the Cd₂MgS₂Te (112̄0) surface [P3m1] (film 8.5 angstroms in thickness) was studied in r²SCAN, where its electron affinity equals 3.75 eV.
the InLaOSe₂ (110) surface [Aem2] (film 7.9 angstroms in thickness) was studied in GGA-PBEsol, where its electron affinity equals 4.00 eV.
the ClF₂NaSn (001) surface [P2₁/m] (film 7.7 angstroms in thickness) was studied in HISS, where its electron affinity equals 1.98 eV.
The (100) surface of Mg2Cd3S5 [I-4m2] (6.1 Å film) was studied in WC, where its electron affinity equals 3.58 eV.
Within WC, the NbO₄Rh (110) surface [I4₁md] (film 11.9 angstroms in thickness) is found to have an electron affinity of 6.04 eV.
Within r²SCAN, the O₅RbSr₂Ta (010) surface [Immm] (film 12.5 angstroms in thickness) is found to have an electron affinity of 2.56 eV.
the PdSSn (001) surface [P2₁3] (film 12.2 angstroms in thickness) was studied in r²SCAN, where its electron affinity equals 4.83 eV.
the ClCsHORb (010) surface [Cm] (film 8.6 angstroms in thickness) was studied in r2SCAN+D4, where its electron affinity equals 0.52 eV.
the AsGaInP (010) surface [Pmm2] (film 10.2 angstroms in thickness) was studied in HISS, where its electron affinity equals 3.98 eV.
the F₂OPb₂ (100) surface [P4₂/nmc] (film 8.2 angstroms in thickness) was studied in DFT-LDA, where its electron affinity equals 3.31 eV.
the Bi₂Cs₂Pd (010) surface [Cmcm] (film 7.6 angstroms in thickness) was studied in HSE12, where its electron affinity equals 1.54 eV.
Within MS1, the (11-20) surface of InAl4AsSb4 [R3m] (8.7 Å film) is found to have an electron affinity of 4.00 eV.
the AuC₂Cs (110) surface [P4/mmm] (film 16.7 angstroms in thickness) was studied in HSEsol, where its electron affinity equals 2.53 eV.
the CsH₃Na₂ (100) surface [Immm] (film 8.2 angstroms in thickness) was studied in mBEEF, where its electron affinity equals 0.86 eV.
Within r2SCAN+D3(BJ), a sheet of AgP2VS6 [P2/c] (1 layer) (remark: not the ground state) is found to have an electron affinity of 5.88 eV.
Within MS1, the Br₆CrLiRb₂ (101̄0) surface [P3̄m1] (film 18.9 angstroms in thickness) is found to have an electron affinity of 3.35 eV.
Within r²SCAN, a (010) film of CaInBr3 (about 14 Å thick, with Li for the outermost In) is found to have an electron affinity of 2.73 eV.
Within HSE, the ordered Rb₀.₅K₂.₅As (112̄0) surface [P3m1] (film 5.8 angstroms in thickness) is found to have an electron affinity of 1.68 eV.
A freestanding sheet of 2H-tungsten disulphide [P6₃/mmc] (layer number N = 1) was studied in r2SCAN+rVV10, where its electron affinity equals 3.95 eV. Measurements on WS2 (R3m) find an electron affinity of 3.62 eV (film, 1 layer, inverse photoemission with UPS).
A (010) film of CaPb2Te3 (about 10 Å thick, with Sr for the outermost Ca) was studied in SCAN+rVV10, where its electron affinity equals 3.34 eV.
Within HISS, substitutional Tl on the Pb site (Tl(Pb)) in a sheet of PbSeTeZn (1 out of 9) (remark: doubtful) is found to have an electron affinity of 5.76 eV.
Within HSE, the (100) facet of AcOCl (actinium oxychloride) [P4/nmm] (film 6.3 angstroms in thickness) is found to have an electron affinity of 1.25 eV.
Within MS-PBEl, the As₃GaIn₄P₂ (100) surface [C2] (film 18.7 angstroms in thickness) is found to have an electron affinity of 3.53 eV.
A (101) thin film of CdO (cadmium(II) oxide) (thickness of about 10 Å, with substitution of the outermost Cd by Mg) was studied in HSE, where its electron affinity equals 3.93 eV.